formula & space group & case & functional & remark & result & measured \\
\hline
magnetite (ferroferric oxide) & Fd-3m, no. 227 & -0.8% biaxial strain in the (001) plane & DFT-PBEsol & - & largest single-site spin moment (m_max) 3.342 μB; strain energy 0.912 meV atom⁻¹; average in-plane normal stress (+ tensile, − compressive) -1.920 GPa & unstrained Fe3O4 (Fd-3m): ordered moment 3.6 μB (single crystal, for Fe, 298 K, B (octahedral) site, possibly 1.2% Ti, room temperature uncertain) \\
Na2Ti8CrO19 & C2/m, no. 12 & - & PBE+U & - & largest single-site spin moment (m_max) 2.400 μB & - \\
α-quartz-type ferric phosphate & - & - & revTPSS & not the ground state & largest single-site spin moment (m_max) 4.000 μB & FePO4 (Pnma): ordered moment 4.15 μB (for Fe, at 2 K, by neutron diffraction, on a powder) \\
ordered NaMnP0.25As0.75 & Pmm2, no. 25 & spins alternating (100) planes & DFT (LDA) & - & largest single-site spin moment (m_max) 3.683 μB & - \\
Sr2TiMnO6 & P4/mmm, no. 123 & - & DFT-r2SCAN & not the ground state & largest single-site spin moment (m_max) 2.584 μB & - \\
BaFe2P2I2 & Immm & spins alternating (110) planes & DFT-PBE & - & largest single-site spin moment (m_max) 2.001 μB & - \\
CaV2As2O10 & Fdd2, no. 43 & - & PBE+U & - & largest single-site spin moment (m_max) 1.090 μB & - \\
Rb2KFe2O4 & Cmcm, no. 63 & - & DFT-r2SCAN & - & largest single-site spin moment (m_max) 3.590 μB & - \\